* trigonal LiScSeTe (P3m1, #156): DFT-r2SCAN V/N 26 Å³ per atom
* rhombohedral NaLi2MoF6 (R-3, #148), uniaxial strain ε = -3% along [0001]: DFT-HSE06 maximum site-projected spin moment 2.000 μB, strain-induced change in total energy 2.489 meV atom⁻¹, applied uniaxial stress (σ > 0 for tension) -2.083 GPa
* CsRbLi3Br5 (Cm): WC lowest optical phonon frequency at Γ (imaginary shown as negative) 40.65 cm-1
* rhombohedral NiAl4 (R-3m, #166), in the unit cell of AgAl4: DFT-HSE06 calculated electronic band gap 0.0 eV
* AlRh6Si4 (P-6m2): DFT-HSE06 density of states N(E) averaged over approximately E_F ± 0.4 eV 0.262 states/eV per atom
* tetragonal Fr2RbBiH2F4 (I4/mmm, #139): DFT-PBEsol ε_∞ (isotropic average) 3.156, long-wavelength index of refraction (isotropic average) 1.776, optical birefringence (extraordinary minus ordinary) 0.243
* trigonal Zr3Nb2WN6 (P3m1, #156): r2SCAN+SOC density of states N(E) averaged over approximately E_F ± 0.4 eV 0.339 states/eV per atom
* hexagonal Fe3Ni3Sb2As (P-6, #174): DFT-HSE06 (remark: not the ground state) V/N 15 Å³ per atom
* A15 tungsten, uniaxial strain ε = +1% along [110]: EAM (force field) (remark: without LO-TO splitting) highest-frequency Γ mode without LO–TO splitting 208 cm-1
* tetragonal TaFePtPd (I-4m2, #119), (001) in-plane biaxial strain of -1%: DFT-r2SCAN (remark: without LO-TO splitting) highest-frequency Γ mode without LO–TO splitting 187 cm-1
* tetragonal RhNi2Zn3 (P4/mmm, #123): HISS density of states N(E) averaged over approximately E_F ± 0.2 eV 0.218 states/eV per atom
* rhombohedral Zn4Hg3S6Se (R3m, #160), under 1 GPa: DFT-HSE06 V/N 23 Å³ per atom
* Pd4Ni (I4/mmm), +2% uniaxial strain along [110]: DFT-HSE06 calculated electronic band gap 0.0 eV
* rhombohedral CaAuZn2 (R3m, #160): PET-MAD-S 1.6 (machine-learned potential) heat of formation -0.4 eV atom⁻¹
* monoclinic Sr2ZnGa3 (Cm, #8): DFT-r2SCAN calculated electronic band gap 0.0 eV
* LaHf3 (Cmmm): DFT-HSE06 heat of formation 0.3 eV atom⁻¹
* tetragonal BaLuIn2 (P4/mmm, #123): DFT-HSE06 calculated electronic band gap 0.0 eV
* tetragonal CaPtTe (I41md, #109): DFT-HSE06 calculated electronic band gap 0.0 eV
* rhombohedral CsAlC2O6 (R-3, #148): r2SCAN-L heat of formation -2.0 eV atom⁻¹
* trigonal Cr2WRh9 (P-3m1, #164): DFT-PBEsol calculated electronic band gap 0.0 eV
* monoclinic RbAsS2 (Cc, #9): DFT-PBEsol (remark: without LO-TO splitting) highest-frequency Γ mode without LO–TO splitting 427 cm-1
* rhombohedral Ti3Mo3PdAl (R3, #146): EAM (force field) elastic constant C44 83.13 GPa, Hill-averaged Poisson ratio 0.331, isotropic aggregate V_P 5.946 km/s, transverse elastic wave velocity in the polycrystal 2.989 km/s, Debye temperature (elastic) 388.2 K
* rhombohedral BaCuAs2 (R-3m, #166): N12 (remark: doubtful) average v_F 5.181 10⁵ m/s
* trigonal Hg2Zn4SeTe5 (P3m1, #156): DFT-PBEsol heat of formation -0.3 eV atom⁻¹
* cubic YCu4Ag (F-43m, #216), in the unit cell of YPd4Ag: DFT-PBEsol (remark: without LO-TO splitting) highest-frequency Γ mode without LO–TO splitting 190 cm-1
* Cs2K3NaH4F2 (C2), +1% biaxial strain in the (001) plane: DFT-PBEsol calculated lowest direct bandgap 3.137 eV
* rhombohedral La2TiInO6 (R-3, #148): WC+U maximum site-projected spin moment 0.639 μB
* Ga2Te5 (I4/m), +2.25% uniaxial strain along [100], other dimensions held: DFT-r2SCAN calculated lowest direct bandgap 1.407 eV [measured: Ga2Te5 (I4/m): smallest direct gap 1.36 eV (film, optical absorption corrected for scattering)]
* epsilon-titanium monoxide, -2.4% biaxial strain parallel to (10-10), zero out-of-plane strain: DFT (LDA) density of states N(E) averaged over approximately E_F ± 0.2 eV 0.131 states/eV per atom, strain-induced change in total energy 23.42 meV atom⁻¹, avg. in-plane stress (+ = tension) -16.87 GPa
* Pt3Pd (Pm-3m), on the lattice of Pt3Ag: DFT-r2SCAN (remark: without LO-TO splitting) highest-frequency Γ mode without LO–TO splitting 188 cm-1
* trigonal SnGeTiO6 (P312, #149), in the unit cell of SnGeSiO6: revPBE0 (remark: without LO-TO splitting) highest-frequency Γ mode without LO–TO splitting 847 cm-1
* hexagonal Hf2InN (P63/mmc, #194): DFT-r2SCAN unit cell dimension a 3.233 Å, cell parameter along the c axis 14.79 Å, theoretical density 12.05 g cm⁻³, avg. NN distance r_NN 2.454 Å, shortest In nearest-neighbor distance 3.079 Å [measured: c = 14.74 Å (Cr2AlC type)]